C6H10Cl2N2O (P-1): calculated and measured properties

Volume. Calculations give 9.71 Å³/atom with r2SCAN+rVV10. In the lab it is 10.05 Å³/atom (190 K, diffraction).